We ran GGA-PBE on the YInN2 (110) surface (space group P4/mmm) (7.2 Å slab) (remark: doubtful: the k-mesh, or the interpolation on it, may be too coarse) and found that its electronic DOS g(EF) is 0.075 states/eV per atom. When CdIn (space group Cmmm) is calculated with GGA-PBE, the electronic DOS g(EF) is 0.431 states/eV per atom. We ran GGA-PBE on HfMoP2 (space group Imm2) and found that its electronic DOS g(EF) is 0.149 states/eV per atom. We ran BLYP on the TaSi2 (001) surface (space group I4/mmm) (8.2 Å slab) and found that its electronic DOS g(EF) is 0.401 states/eV per atom. When the Ti2NiSn (100) surface (space group Ama2) (9.1 Å slab) is calculated with GGA-PBE, the electronic DOS g(EF) is 1.071 states/eV per atom. When PtNiGeSi (space group Pmn2_1) is calculated with r²SCAN, the electronic DOS g(EF) is 0.285 states/eV per atom. We ran GGA-PBEsol on the (110) surface of ScTaRu2 (space group Fm-3m) (11.1 Å film) and found that its electronic DOS g(EF) is 0.751 states/eV per atom. We ran r2SCAN+rVV10 on a 2D sheet of WMoTe4 (space group Pmn2_1) (1-layer) and found that its electronic DOS g(EF) is 0.152 states/eV per atom. When the (11-20) surface of ScNbC2 (space group R-3m) (6.4 Å film) is calculated with GGA-PBE, the electronic DOS g(EF) is 0.160 states/eV per atom. We ran GGA-PBEsol on a film, in (111) orientation, of In (~9 Å thick, outermost In replaced by Sb) (remark: doubtful) and found that its electronic DOS g(EF) is 0.391 states/eV per atom. When the (010) surface of CaHfSi2 (space group Amm2) (4.0 Å film) is calculated with GGA-PBEsol, the electronic DOS g(EF) is 0.886 states/eV per atom. When the (100) surface of β-tin-type InSb (space group I-4m2) (17.9 Å film) is calculated with r²SCAN, the electronic DOS g(EF) is 0.460 states/eV per atom. When a 2D sheet of WVS4 (space group Pmmn) (2-layer slab) is calculated with LDA, the electronic DOS g(EF) is 0.469 states/eV per atom. We ran LDA on the TaNbSe8 (110) surface (space group P422) (16.7 Å slab) and found that its electronic DOS g(EF) is 0.303 states/eV per atom. When Si2CGe (space group R3m) is calculated with GGA-PBEsol, the electronic DOS g(EF) is 0.231 states/eV per atom and the mean Fermi velocity ⟨vF⟩ is 8.259 10⁵ m/s. We ran optB88-vdW on a sheet of 1T-PtSe2 (space group P-3m1) (4 layers) and found that its electronic DOS g(EF) is 0.199 states/eV per atom. We ran LDA on a sheet of TaMoSe4 (space group Cm) (1 layer) and found that its electronic DOS g(EF) is 0.533 states/eV per atom. When the TiSi2 (010) surface (space group Immm) (15.4 Å slab) is calculated with r²SCAN, the electronic DOS g(EF) is 0.517 states/eV per atom. We ran LDA on a film, in (010) orientation, of TaTiSi2 (~10 Å thick, indexed on the ordered crystal's axes, outermost Ta replaced by V) and found that its electronic DOS g(EF) is 0.642 states/eV per atom, its spin polarization P close to the Fermi level is 11.00 % and its largest local spin magnetic moment μ_spin is 1.278 μB. We ran GGA-PBE on Ag and found that its electronic DOS g(EF) is 0.277 states/eV per atom and its mean Fermi velocity ⟨vF⟩ is 14.05 10⁵ m/s. When TiSnSe4 (space group P2/m) is calculated with PBE+D3(BJ), the electronic DOS g(EF) is 0.285 states/eV per atom. When SnCuO2 (space group P4mm) is calculated with GGA-PBEsol (remark: doubtful), the electronic DOS g(EF) is 0.452 states/eV per atom and the mean Fermi velocity ⟨vF⟩ is 3.248 10⁵ m/s. When ZrTi2N3 (space group Immm) is calculated with GGA-PBEsol, the electronic DOS g(EF) is 0.425 states/eV per atom. When the MgTiAgTl (110) surface (space group F-43m) (7.2 Å slab) is calculated with r²SCAN (remark: doubtful), the electronic DOS g(EF) is 0.691 states/eV per atom. We ran GGA-PBE on the Ni2GeSi (010) surface (space group Pmc2_1) (11.2 Å slab) (remark: doubtful) and found that its electronic DOS g(EF) is 0.586 states/eV per atom. We ran GGA-PBE on the α′-CoFe (110) surface (16.1 Å slab) and found that its electronic DOS g(EF) is 0.600 states/eV per atom, its spin polarization P close to the Fermi level is -49.38 % and its largest local spin magnetic moment μ_spin is 2.903 μB. We ran vdW-DF2 on a 2D sheet of Sn3SiGeC3 (space group P3m1) (2-layer slab) and found that its electronic DOS g(EF) is 0.188 states/eV per atom. We ran GGA-PBE on PtNiSi2 (space group Pmc2_1) and found that its electronic DOS g(EF) is 0.240 states/eV per atom. When Ti3Ag (space group Pm-3m) is calculated with r²SCAN, the electronic DOS g(EF) is 2.126 states/eV per atom and the mean Fermi velocity ⟨vF⟩ is 1.421 10⁵ m/s. When beta-Co is calculated with WC, the electronic DOS g(EF) is 1.178 states/eV per atom, the mean Fermi velocity ⟨vF⟩ is 3.774 10⁵ m/s, the spin polarization P close to the Fermi level is -74.84 % and the largest local spin magnetic moment μ_spin is 1.666 μB. Experimentally, Co (cubic close-packed (fcc), nanocrystalline, Fm-3m) has an ordered moment of 1.8 μB (film, 21.6 nm, for Co, 300 K, SQUID magnetometry). When Ni2O3 (space group R-3c) is calculated with LDA, the electronic DOS g(EF) is 0.813 states/eV per atom and the largest local spin magnetic moment μ_spin is 0.000 μB. When the B11 TiCu (001) surface (17.5 Å slab) is calculated with GGA-PBE, the electronic DOS g(EF) is 1.030 states/eV per atom.